Calculated properties

Task: estimate the HSE result for BaInP (P6₃/mmc, hexagonal) (constrained to the BaAgP lattice).
Answer: computed bandgap energy 0.00 eV

Task: estimate the HSE result for Ba₂TaPt₄Si₃ (P4̄m2, tetragonal).
Answer: computed bandgap energy 0.00 eV

Q: What does LDA give for MnCu4In (F-43m) (spins parallel)?
A: The near-Fermi-level density of states (DOS, window half-width ≈ 0.4 eV) is 0.427 states/eV per atom, the near-EF spin polarization is -9.45 % and the maximum local spin moment is 3.577 μ_B.
Experimentally, MnCu4In (P63mc) has an ordered moment of 4.5 μB (for Mn, at 22 K, by neutron diffraction).

Q: What does GGA-PBEsol give for Al₃Se₂S (Immm, orthorhombic)?
A: The heat of formation is -0.49 eV per atom.

Task: estimate the HISS+SOC result for InSiGe₂C₃N (Pm, monoclinic).
Answer: wavenumber of the lowest-lying optical phonon at the Brillouin zone centre (negative if imaginary) 136.0 cm⁻¹

Task: estimate the SevenNet-l3i5 (machine-learned potential) result for V₃Cr₂ (I4/mmm, tetragonal).
Answer: shear modulus (VRH average) 52.59 GPa, polycrystalline Young's modulus (Hill) 147.0 GPa, elastic constant C11 350.9 GPa, elastic constant C12 187.0 GPa, elastic constant C13 191.0 GPa and elastic constant C33 322.5 GPa

Task: estimate the GGA-PBEsol result for Ru₆CuRhAl₁₆ (C2/m, monoclinic) ((001) in-plane biaxial strain of +1%).
Answer: cell volume per atom 14.0 Å^3/atom

Q: What does AM05+U give for Cs2Li2NiPdSe4 (Pmm2)?
A: The computed minimum vertical band gap is 1.233 eV.